| Crystal | Symmetry | Case | Functional | Remark | Result | observed |
|---|---|---|---|---|---|---|
| FePd2Co2 | I4mm, No. 107 | - | r2SCAN meta-GGA | doubtful: it relaxed to a cell whose proportions differ from the given one's by over 8% | elastic constant C13 185.3 GPa; elastic constant C33 211.8 GPa; elastic constant C44 110.1 GPa; largest spin moment on one atom 3.218 μB; Poisson's ratio (Hill average) 0.369; longitudinal speed of sound in a polycrystal 5.068 km/s | - |
| BAlPSb | Pmm2, No. 25 | - | HSE06 hybrid DFT | - | theoretical band gap 0.0 eV | - |
| MoTa2W6Nb3 | Immm, No. 71 | at 3 GPa | HISS | - | theoretical band gap 0.0 eV | - |
| WVS3Se | P3m1, No. 156 | - | DFT-LDA | - | density of states within about 0.4 eV of the Fermi level 0.382 states/eV per atom; spin polarisation near the Fermi level -11.31 %; largest spin moment on one atom 0.582 μB | - |
| NiTiSi3 | Cmmm, No. 65 | - | MACE-MPA-0 (machine-learned potential) | - | volume 14 Å³ per atom | - |
| BiSnCu | I4mm, No. 107 | - | N12-SX | - | density of states within about 0.2 eV of the Fermi level 0.321 states/eV per atom | - |
| RuRh2Al3 | P-3m1 | - | mBEEF | - | theoretical band gap 0.0 eV | - |
| C8H6S2 | P2_1/c, No. 14 | +1.5% uniaxial strain along [001] | PBEsol+D3(BJ) | - | hole mass (harmonic mean over directions) 4.822 m_e | - |
| VKN2 | Fd-3m, No. 227 | - | HSE06 hybrid DFT | - | theoretical smallest direct gap 1.314 eV | - |
| SrPdFeAs2 | F222 | +2.4% uniaxial strain along [001], other dimensions held | PBEsol+DMFT | - | largest lasting moment of a d shell in the paramagnet 1.971 μB; largest instantaneous moment of a d shell 2.413 μB | - |
| SnCdPb2Te4 | Imm2, No. 44 | - | DFT (PBEsol) | - | energy relative to the P4mm order with 29% unlike pairs -2.240 meV/atom | - |
| AuAgBa4O6 | Cmcm, No. 63 | at 20 GPa | HSE06 hybrid DFT | - | theoretical band gap 2.7 eV | - |
| AuCuSc3 | P2/m, No. 10 | - | PET-OMat-S (machine-learned potential) | - | bulk modulus 77 GPa | - |
| HfTiIr4Zn2 | I-4m2 | +1.6% biaxial strain in the (001) plane | DFT (PBEsol) | - | density of states within about 0.4 eV of the Fermi level 0.403 states/eV per atom; energy relative to the unstrained cell 1.276 meV/atom; mean in-plane stress, positive in tension 0.618 GPa | - |
| Ni3O2 | Cmcm, No. 63 | - | DFT (PBEsol) | doubtful | volume 10 Å³ per atom | - |
| Sc9Al3SO2 | P-3m1 | - | r2SCAN meta-GGA | - | formation energy -1.4 eV per atom | - |
| AlRu9 | P-6m2, No. 187 | - | DFT (PBEsol) | - | volume 13 Å³ per atom | - |
| PtPd2Ti3Ge2Si | Amm2, No. 38 | +3% uniaxial strain along [001] | rSCAN | - | theoretical band gap 0.0 eV | - |
| MgNa2Cl2Br2 | Cmmm, No. 65 | - | SevenNet-0+D3(BJ) (machine-learned potential) | without LO-TO splitting | highest zone-center phonon 261 cm⁻¹ | - |
| Co8Al | I4/mmm | - | PET-OMat-S (machine-learned potential) | without LO-TO splitting | highest zone-center phonon 313 cm⁻¹ | - |
| Ni3CuNb8 | C2/m, No. 12 | - | HSE06 hybrid DFT | - | volume 15 Å³ per atom | - |
| Ni8MnFe3 | C2/m, No. 12 | - | DFT (PBEsol) | - | density of states within about 0.4 eV of the Fermi level 0.965 states/eV per atom; spin polarisation near the Fermi level -38.58 %; largest spin moment on one atom 2.789 μB | - |
| VCa2O4 | Pbam, No. 55 | spins ferromagnetic | DFT-LDA | - | magnetic moment 0.1 μB per atom | - |
| Al2CuIr2MnZr2 | Fmm2, No. 42 | - | GAM | - | volume 15 Å³ per atom | - |
| PbCdF4 | P4/mmm | at 20 GPa | HSE06 hybrid DFT | - | volume 13 Å³ per atom | - |
| InAg4Ba2Si3 | P-4m2, No. 115 | - | DFT (PBEsol) | - | bulk modulus 70 GPa | - |
| Pt10Mn2AsP | I4/mmm, No. 139 | spins alternating (101) planes | HISS | - | volume 15 Å³ per atom | - |
| Zn3IrHf4 | Pmmm, No. 47 | - | HSE06 hybrid DFT | - | theoretical band gap 0.0 eV | - |
| hexagonal WC | - | - | r²SCAN+SOC | - | density of states within about 0.2 eV of the Fermi level 0.133 states/eV per atom | - |
| Bi2Se2Te | R3m, No. 160 | +2% biaxial strain in the (0001) plane | HSE06+D3 | - | volume 31 Å³ per atom | unstrained Bi2Se2Te (R-3m): volume = 29.43 Å³/atom (diffraction) |
| CdBa2S3 | Pnma, No. 62 | - | r2SCAN meta-GGA | - | volume 28 Å³ per atom | volume = 27.77 Å³/atom (diffraction) |
| Rb2LaBiTe4 | P2/m | at 1 GPa | HSE06 hybrid DFT | - | theoretical band gap 2.1 eV | - |